First-principles data

51R-SiC by non-SCC DFTB (tight binding) => volume 10.5 Å³/atom [observed: volume 10.34 Å³/atom (51-layer polytype, diffraction)]
corundum-type V₂O₃ [R3̄c] by r2SCAN => volume 10.1 Å³/atom [observed: volume 9.91 Å³/atom (diffraction)]